Calculated properties

With LAK, we obtain for D022-TiGa3 (at the lattice parameters of TiAl3) a density of states within about 0.2 eV of the Fermi level of 0.357 states/eV per atom and a mean Fermi velocity of 5.664 10⁵ m/s.
Calculations on cubic aluminum arsenide (under uniaxial strain of +1.5% in the [110] direction) with GW (G0W0@PBE) yield a calculated smallest direct gap of 2.598 eV. As measured, unstrained AlAs (zincblende, F-43m) has a smallest direct gap of 3.1 eV (low temperature).
Calculations on Li3Sb (Fm-3m) (at 4.5 GPa) with SCAN yield a volume of 16 Å³/atom. In the lab, Li3Sb (Fm-3m) at ambient pressure shows a volume of 17.64 Å³/atom (diffraction).
Calculations on rock-salt calcium sulphide (No. 225) with rev-vdW-DF2 yield a volume of 23 Å³/atom. In the lab, CaS (Fm-3m) shows a volume of 23.03 Å³/atom (diffraction).